First-principles data

r²SCAN+SOC run on ordered In0.5Ga0.5N (space group R3m, rhombohedral), +3% uniaxial deformation along [0001] finished: calculated minimum direct energy gap = 0.365 eV [expt.: In0.5Ga0.5N (alloy, wurtzite, P63mc): band gap = 1.75 eV (film, 295 K, optical absorption)]
HSEsol run on AlBP2 (space group P-4m2, tetragonal), at a pressure of 10 GPa finished: calculated minimum direct energy gap = 1.194 eV
DFT-r2SCAN run on CsAu3Te2 (space group P-3m1, trigonal), cell parameters taken from CsAu3Se2 finished: calculated minimum direct energy gap = 2.017 eV
GW (G0W0 from PBE) run on TiSi2C3 (space group P3m1) finished: calculated minimum direct energy gap = 1.830 eV
PBE0 run on clausthalite (PbSe), ε_biax = -1% in the (111) plane finished: calculated minimum direct energy gap = 1.307 eV [expt.: unstrained PbSe (rocksalt, Fm-3m): smallest direct gap = 0.29 eV (300 K)]
PBE0@PBE run on rock salt SrS finished: calculated minimum direct energy gap = 4.701 eV [expt.: smallest direct gap = 4.83 eV (NaCl structure, 2 K, at X)]
DFT-HSE06 run on SrZnSbF (space group P4/nmm, tetragonal) finished: calculated minimum direct energy gap = 0.641 eV
DFT-PBEsol run on wurtzite GeC finished: calculated minimum direct energy gap = 2.864 eV
DFT-PBEsol run on ordered ZnS0.5Te0.5 (space group P-4m2, tetragonal), ε_biax = +3.6% in the (001) plane finished: calculated minimum direct energy gap = 0.946 eV
GW (G0W0 from PBE) run on CaMg2Bi2 (space group P-3m1) finished: calculated minimum direct energy gap = 1.112 eV
GW (G0W0 from PBE) run on B1 NaBr finished: calculated minimum direct energy gap = 6.760 eV [expt.: band gap = 7.1 eV]
DFT (LDA) run on zinc blende ZnS, at a pressure of 5 GPa finished: calculated minimum direct energy gap = 2.299 eV [expt.: ZnS (zincblende, F-43m) at ambient pressure: band gap = 3.54 eV (300 K, direct)]